Calculated properties

compound, space group, case, measured, functional, remark, highest phonon wavenumber at q = 0 (without LO–TO splitting) [cm-1]
Tl7Sn3, C2/m, -, -, DFT (PBEsol), without LO-TO splitting, 92
LuCu4In, F-43m, "(001)-plane biaxial strain: +3.6%, cell clamped out of plane", -, PET-MAD-S 1.6 (machine-learned potential), without LO-TO splitting, 242
D022 MoNi3, I4/mmm, -, -, MACE-MPA-0 (machine-learned potential), without LO-TO splitting, 237
LiZn2ScSe4, I-42m, -, -, vdW-DF2, without LO-TO splitting, 316
SrNiSi, P4/nmm, -, -, DFT (PBEsol), without LO-TO splitting, 360
Ca4Bi2O, I4/mmm, +6.75% shear strain between [001] and [110], -, DFT (PBEsol), without LO-TO splitting, 313
MgScIrNi, F-43m, -, -, DFT (PBEsol), without LO-TO splitting, 317
zinc(II) bromide (ZnBr2), P-3m1, -, -, rVV10, without LO-TO splitting, 183
ScPb, Cmcm, -, -, HSE06 hybrid DFT, without LO-TO splitting, 208
Ba2SrAl2As4, C2/m, -, -, PET-OMAD-S (machine-learned potential), without LO-TO splitting, 356
scheelite zirconium orthogermanate, -, -, "highest zone-centre phonon = 802 cm⁻¹ (powder, Raman spectroscopy)", rigid-ion Morse (force field), without LO-TO splitting, 904
CaCu4As2, R-3m, +6.75% shear deformation between [0001] and [1-100], -, PET-OMAD-S (machine-learned potential), without LO-TO splitting, 239
W5Mo4, I4/mmm, at p = 10 GPa, -, MACE-MPA-0 (machine-learned potential), without LO-TO splitting, 265
Ni3S, Cmcm, +1.5% biaxial strain in the (001) plane, -, DFT (PBEsol), without LO-TO splitting, 434
YPt6B2, P6/mmm, -, -, SevenNet-0 (machine-learned potential), without LO-TO splitting, 582
AlInO2Cl2, Pmm2, -, -, rVV10, without LO-TO splitting, 700
MoSiSb, I4mm, -, -, PET-OMAD-S (machine-learned potential), without LO-TO splitting, 300
Ta3ZrW2, P4/mmm, -, -, DFT (PBEsol), without LO-TO splitting, 186
YAlB, Cmcm, -, -, PET-OMat-S (machine-learned potential), without LO-TO splitting, 610
HfCu4Al, F-43m, -, -, DFT (PBEsol), without LO-TO splitting, 354
Ca2Os2Ge2C, C2/m, same cell size and shape as Ca2Fe2Ge2C, -, PET-OMat-S (machine-learned potential), without LO-TO splitting, 1004
Ag2Rh5, I4/mmm, +3% uniaxial deformation along [001], -, DFT (PBEsol), without LO-TO splitting, 230
La2S2Te, P-3m1, -, -, DFT (PBEsol), without LO-TO splitting, 254
Ag2TeI4, I4/m, "(100)-plane biaxial strain: +1.6%, cell clamped out of plane", -, DFT (PBEsol), without LO-TO splitting, 142
Zr2Ag3, P4/nmm, "(100)-plane biaxial strain: +2%, cell clamped out of plane", -, DFT (PBEsol), without LO-TO splitting, 205
GaSeCl, P21/m, on the lattice of GaSCl, -, rVV10, without LO-TO splitting, 402
RbN3, R-3m, -, RbN3 (I4/mcm): highest zone-centre phonon = 2008 cm⁻¹ (infrared), PET-MAD-S 1.6 (machine-learned potential), without LO-TO splitting, 2175
orthorhombic SiS2, Ibam, -, "highest zone-centre phonon = 630 cm⁻¹ (bulk chain structure of edge-sharing tetrahedra, Raman)", DFT-LDA, without LO-TO splitting, 622
ZrAgAl, I4mm, -, -, MACE-MPA-0 (machine-learned potential), without LO-TO splitting, 253
ordered Sr0.25Ca0.75S, P4/mmm, +1.5% axial strain along [110] at fixed cross-section, -, r2SCAN+D3(BJ), without LO-TO splitting, 297
Ba4PC, P2/m, -, -, DFT (PBEsol), without LO-TO splitting, 304
TaCu5Al4, P4/mmm, same cell size and shape as TaRu5Al4, -, DFT (PBEsol), without LO-TO splitting, 323